{"formula": "rhombohedral As2OsZn", "sg": "R3m, rhombohedral", "xc": "MACE-MPA-0 (machine-learned potential)", "remark": "without LO-TO splitting", "maximum zone-center phonon frequency (no LO-TO splitting) [1/cm]": 232}
{"formula": "rhombohedral ordered MgSn0.5Ge0.5O3", "sg": "R3, rhombohedral", "xc": "SevenNet-l3i5 (machine-learned potential)", "formation energy [eV per atom]": -2.1}
{"formula": "monoclinic ordered TiGe0.5Si1.5", "sg": "P2/c, monoclinic", "case": "(001)-plane biaxial strain: +2%", "xc": "PBEsol", "electronic density of states near the Fermi level (within about 0.4 eV) [states/eV per atom]": 0.361, "E(ε) − E(0) [meV per atom]": 9.833, "average in-plane stress (tensile positive) [GPa]": 5.686}
{"formula": "cubic Cd3Sc", "sg": "Fm-3m, cubic", "case": "at 3 gigapascals", "xc": "r2SCAN", "electronic density of states near the Fermi level (within about 0.2 eV) [states/eV per atom]": 0.351, "average vF [10⁵ m/s]": 7.340}
{"formula": "tetragonal MoN4NbTi2", "sg": "P4/mmm, tetragonal", "xc": "PBEsol", "cell length a [Å]": 3.028, "lattice parameter c [Å]": 8.536, "density [g/cm^3]": 7.228, "mean distance to the closest neighbouring atom [Å]": 2.115, "shortest Ti–neighbor distance in the first coordination shell [Å]": 2.083, "distance from titanium to the furthest atom in its first coordination sphere [Å]": 2.185}
{"formula": "MgCdSn2O6", "sg": "R3", "case": "at 8 GPa", "xc": "PBE", "static dielectric constant ε0": 11}
{"formula": "Hf3Se5Te", "case": "sheet, -1.6% uniaxial strain along a shortest lattice vector", "xc": "LDA", "theoretical Eg^dir [eV]": 1.034}
{"formula": "zinc-blende GaAs", "sg": "F-43m", "case": "-2.4% biaxial strain in the (001) plane, other dimensions held", "measured": "unstrained GaAs (F-43m): hole mass = 0.51 m_e (density-of-states)", "xc": "PW91", "hole effective mass (harmonic mean over directions) [m₀]": 0.052, "E(ε) − E(0) [meV per atom]": 12.77, "average in-plane stress (tensile positive) [GPa]": -3.788}
{"formula": "Ge4N4OS", "sg": "Cm", "case": "-1% uniaxial strain along [010]", "xc": "LDA", "cell length a [Å]": 5.721, "unit cell dimension b [Å]": 9.743, "lattice parameter c [Å]": 5.079, "density [g/cm^3]": 4.629, "mean distance to the closest neighbouring atom [Å]": 1.835, "shortest O–neighbor distance in the first coordination shell [Å]": 1.754}
{"formula": "trigonal CPbSiSn", "sg": "P3m1, trigonal", "case": "with the lattice vectors of GeSiCSn", "xc": "optB88-vdW", "remark": "doubtful: the average over energy may be far from the value at the Fermi level itself, and can even change the other way", "electronic density of states near the Fermi level (within about 0.2 eV) [states/eV per atom]": 0.269}
{"formula": "tetragonal Be3MgO4", "sg": "I-42m, tetragonal", "xc": "r2SCAN+rVV10", "remark": "without LO-TO splitting", "maximum zone-center phonon frequency (no LO-TO splitting) [1/cm]": 818}
{"formula": "rhombohedral BGaSb2", "sg": "R3m, rhombohedral", "xc": "PET-OMAD-S (machine-learned potential)", "volume [Å³ per atom]": 23}
{"formula": "Ti4AlN3", "sg": "P63/mmc", "measured": "volume = 11.33 Å³/atom (diffraction)", "xc": "PET-MAD-S 1.6 (machine-learned potential)", "volume [Å³ per atom]": 11}
{"formula": "trigonal ordered TiSe1.5Te0.5", "sg": "P3m1, trigonal", "case": "(0001)-plane biaxial strain: +1%", "xc": "PBE+D3(BJ)", "volume [Å³ per atom]": 23}
{"formula": "trigonal FeLi2P2Se6", "sg": "P312, trigonal", "case": "with the lattice vectors of Li2FeP2S6", "xc": "PBEsol", "remark": "doubtful", "theoretical Eg^dir [eV]": 0.673}
{"formula": "monoclinic Ru2S7Sr3", "sg": "C2/m, monoclinic", "xc": "PBEsol", "electronic density of states near the Fermi level (within about 0.4 eV) [states/eV per atom]": 0.520}